First-principles data

Hg4SeS3 [P3121] by HSE06 -> computed least direct gap 2.35 eV
N8Si5Sr2 [Pmn21] by HSE06 -> computed least direct gap 4.54 eV, density 3.91 g/cm³, energy above competing phases -46 meV/atom; vs measured: optical gap = 4.4 eV (approximate, reflection spectrum)
LiO4SiY [Pnma] by HSE06 -> computed least direct gap 6.67 eV, computed band gap with spin-orbit coupling 6.63 eV
double perovskite O6SbSr2Y by HSE06 -> computed least direct gap 5.92 eV, computed band gap with spin-orbit coupling 5.86 eV, density 5.73 g/cm³, energy above competing phases -63 meV/atom
F4NiSn [P-1] by HSE06 -> computed least direct gap 4.56 eV, density 5.01 g/cm³, energy above competing phases 32 meV/atom
kagome-staircase nickel orthovanadate by HSE06 -> computed least direct gap 3.88 eV; vs measured: band gap = 2.35 eV (Kagome staircase, commensurate antiferromagnetic state, single crystal, 1.6 K, optical absorption)
Ca3Al3N5 [P-1] by r2SCAN -> computed least direct gap 3.31 eV
As2Ca4Se [I-42d] by HSE06 -> computed least direct gap 2.38 eV, computed band gap with spin-orbit coupling 2.29 eV, density 3.62 g/cm³, energy above competing phases -3 meV/atom
GaSiTe [R-3m] by HSE06 -> computed least direct gap 1.71 eV, computed band gap with spin-orbit coupling 1.29 eV
argentic fluoride [Pbcn] by HSE06 -> computed least direct gap 2.61 eV, computed band gap with spin-orbit coupling 2.54 eV; vs measured: AgF2 (alpha-AgF2, Pbca): band gap = 2.2 eV (ceramic, spectroscopic ellipsometry)
GeSb2Se4 [R-3m] by HSE06 -> computed least direct gap 0.46 eV
Sb2Se2Te [R3m] by HSE06 -> computed least direct gap 0.68 eV
chalcopyrite copper gallium ditelluride [I-42d] by HSE06 -> computed least direct gap 1.38 eV; vs measured: band gap = 1.24 eV (at about 300 K)
BiInSe3 [R3m] by HSE06 -> computed least direct gap 1.27 eV
calcium zirconium trioxide [Cmcm] by HSE06 -> computed least direct gap 5.23 eV
MgHgZn2Se4 [I-42m] by HSE06+D3 -> computed least direct gap 2.08 eV, computed band gap with spin-orbit coupling 1.94 eV, density 5.74 g/cm³, energy above competing phases 37 meV/atom